Li4CrTiO6 (C2) | r2SCAN+U | calculated band gap 0.82 eV
discandium carbide (0001) (R-3m) | r²SCAN | work function 3.79 eV
barium aluminum borate difluoride (P-62c) | r2SCAN+rVV10 | volume 11.9 Å³/atom [expt.: BaAl(BO3)F2 (P63/m): volume = 12.12 Å³/atom (diffraction)]
LaMgGa (11-21) (P-62m) | r²SCAN | adsorption energy of whole NH3 in r2SCAN -0.86 eV
AsN9 (P21/c), (011) surface | band alignment in G0W0 (on r2SCAN's bands) | ionisation energy by G0W0 8.60 eV | electron affinity by G0W0 at the most stable face 2.81 eV
Mg3Rh3In (R-3m) | r²SCAN | density 6.87 g/cm³ | energy above competing phases 8 meV/atom | cohesive energy 3.93 eV/atom | states at Fermi level 0.29 per eV per atom
Fe2MnAl (I4/mmm) | r²SCAN | magnetisation with spins free to turn 0.00 T
Sr5Cd3 (I4/mcm) | r²SCAN | shear modulus 8 GPa | Young's modulus 21 GPa
Ba16InAl31O64 (P1) | r²SCAN | magnetic moment 0.00 μB/atom
Na3Mg2In3 (R-3m) | r2SCAN+rVV10 | magnetic moment 0.00 μB/atom
L12 trinickel silicide | r²SCAN | density 8.15 g/cm³ | energy above competing phases -19 meV/atom | cohesive energy 5.09 eV/atom | states at Fermi level 0.51 per eV per atom [expt.: density = 7.9 g/cm³ (cubic)]
Bi2InS4I (C2/m) | r2SCAN+rVV10 | calculated band gap 1.62 eV
Zr5CSb3 (10-10) (P63/mcm) | RPA, on RPBE's structures | adsorption energy of CO in the RPA -1.59 eV
TiPt2 (Immm) | derived from r2SCAN, and from the RPA on the lowest face (on RPBE's orbitals, with r2SCAN's relaxation) | ratio of shear modulus times atomic spacing to surface energy by the RPA 9.7
La4Ga2Sn5 (P2/m) | r²SCAN | bulk modulus 61 GPa
dicalcium stannate (Pbam) | HSE06 | complexity factor of the electrons in HSE06 1 | electron mass in HSE06, in the lightest direction 0.32 mₑ | electron mass in HSE06, in the heaviest direction 0.46 mₑ | least vertical distance from the electrons' band to the next, near its edge, in HSE06 1.42 eV | assured complexity factor of the electrons in HSE06 1 | assured density-of-states mass of the electrons in HSE06 0.39 mₑ
Ti5N2 (C2/c), (11-1) surface | r²SCAN | surface energy 2.40 J/m2
Zr4Cu3 (112) (I4/mmm) | r²SCAN | work function 3.38 eV
Al4C2SeS (Pc) | HSE06 | calculated least direct gap 3.36 eV | calculated band gap with spin-orbit coupling 3.34 eV
ordered Zr0.5Ti0.5N (P4/mmm) | r²SCAN | shear modulus 174 GPa | Young's modulus 429 GPa
germanium(IV) selenide (P42/nmc) | r2SCAN+rVV10 | formation energy -0.27 eV/atom [expt.: GeSe2 (phase not stated): formation enthalpy = -93.2 kJ/mol (298.15 K)]
Ta4Nb3Co6 (R-3m) | r²SCAN | magnetic moment 0.00 μB/atom
Ga6Si5 (R-3c) | HSE06 | calculated least direct gap 0.81 eV | calculated band gap with spin-orbit coupling 0.73 eV
Mg2Ni3P (11-23) (R-3m), non-spin-polarized | r²SCAN | surface energy 1.55 J/m2